revPBE predicts that AlB2-type CrB2 (space group P6/mmm) (remark: in its own antiferromagnetic order) has a net magnetization of 0.00 μ_B/atom.
BLYP gives MgNi3C (space group Pm-3m) a spin moment at the Ni site of 0.00 Bohr magnetons.
DFT-PBE predicts that CeMoO4Cl (space group Pc) has a lattice parameter a of 9.744 angstrom, a lattice parameter b of 5.948 angstrom, a lattice constant c of 7.757 angstrom and a β angle of 90.15 °.
HSE06+D3 predicts that zircon gadolinium vanadate has a bulk modulus B0 of 141 GPa. Experiment gives it a bulk modulus of 114.6 GPa (powder, ultrasonic measurements).
vdW-DF3-opt2 gives perovskite gadolinium manganite a net magnetization of 0.60 μ_B/atom.
r²SCAN0 predicts that alamosite (lead metasilicate) has a computed minimum direct band gap of 5.20 eV.
r²SCANh predicts that Ga3Co (space group P4_2/mnm) has a ΔHf of -0.14 eV/atom. Experiment gives it a formation enthalpy of -117.6 kJ/mol (powder, 298 K, direct synthesis calorimetry).
DFT-PBE predicts that zirconium tin carbide MAX phase has a bulk modulus B0 of 129 GPa.